DFT results

[r2SCAN meta-GGA] Pd2PbSn3 (Fmm2): total magnetic moment per atom = 0.00 μB/atom
[DFT (PBE)] BaCsNbO4 (P-3m1): total magnetic moment per atom = 0.00 μB/atom
[r2SCAN meta-GGA] Co5Na4S10 (C2/m): total magnetic moment per atom = 0.05 μB/atom
[r²SCAN+rVV10] Ba2Hg (I4/mmm): total magnetic moment per atom = 0.00 μB/atom
[r²SCAN+rVV10] Cd3BeS4 (Cmcm): total magnetic moment per atom = 0.00 μB/atom
[r²SCAN+rVV10] Fe2VO5 (P-1): total magnetic moment per atom = 0.50 μB/atom
[DFT (PBE)] KNa5O3 (P2_1/m): total magnetic moment per atom = 0.00 μB/atom
[r2SCAN meta-GGA] ordered Cs0.5Na0.5FeO2 (Pma2): total magnetic moment per atom = 0.00 μB/atom
[r²SCAN+rVV10] ordered Mg0.5Cd0.5S (Pna2_1): total magnetic moment per atom = 0.00 μB/atom
[DFT (PBE)] C15 Fe2Np (Fd-3m): total magnetic moment per atom = 0.10 μB/atom; vs experiment: saturation moment per atom 1.127 μB (polycrystal, magnetization)
[r2SCAN meta-GGA] BLiO2 (P3_121): total magnetic moment per atom = 0.00 μB/atom
[DFT (PBE)] BiIrSe (P2_13): total magnetic moment per atom = 0.00 μB/atom
[r2SCAN meta-GGA] LaAg3F12 (Im-3): total magnetic moment per atom = 0.00 μB/atom
[DFT (PBE)] AuCu3-type LuPd3: total magnetic moment per atom = 0.00 μB/atom
[r²SCAN+rVV10] CaH2O4Sn (Fdd2): total magnetic moment per atom = 0.00 μB/atom
[r²SCAN+rVV10] CoCrRb2S4 (C2/m): total magnetic moment per atom = 0.00 μB/atom
[DFT-LDA] BaO3Zr (R-3c): total magnetic moment per atom = 0.00 μB/atom
[r2SCAN meta-GGA] AsLi2Pt (F-43m): total magnetic moment per atom = 0.00 μB/atom
[r2SCAN meta-GGA] Br9Rb7 (P2/m): total magnetic moment per atom = 0.00 μB/atom
[r2SCAN meta-GGA] CrO6Re2 (P4_2/mnm): total magnetic moment per atom = 0.00 μB/atom
[HSE06 hybrid DFT] CrF4Sr (I4/mcm): total magnetic moment per atom = 0.67 μB/atom
[r2SCAN meta-GGA] CaO5Ti2 (P-1): total magnetic moment per atom = 0.00 μB/atom
[r2SCAN meta-GGA] CuReN2 (P-6m2): total magnetic moment per atom = 0.00 μB/atom
[r2SCAN meta-GGA] CN6O20Pr10Si6 (P1) (remark: 4f moments left out): total magnetic moment per atom = 0.00 μB/atom
[HSE06 hybrid DFT] Li3BaAgS3 (Pmm2): total magnetic moment per atom = 0.00 μB/atom
[r²SCAN+rVV10] Na2ReCl6 (Fm-3m): total magnetic moment per atom = 0.00 μB/atom
[r²SCAN+U] CuMn2O5 (P-1): total magnetic moment per atom = 0.62 μB/atom
[r²SCAN+rVV10] La2SbI2 (P-3m1): total magnetic moment per atom = 0.00 μB/atom
[r2SCAN meta-GGA] Ba2NbO6Yb (Fm-3m) (remark: the magnetic order is undecided): total magnetic moment per atom = 0.10 μB/atom
[r2SCAN meta-GGA] LiMgN2 (P6_3/mmc): total magnetic moment per atom = 0.00 μB/atom
[r²SCAN+rVV10] Ag3HfLiSe4 (P-43m): total magnetic moment per atom = 0.00 μB/atom
[r2SCAN meta-GGA] MgNNa (P2_13): total magnetic moment per atom = 0.00 μB/atom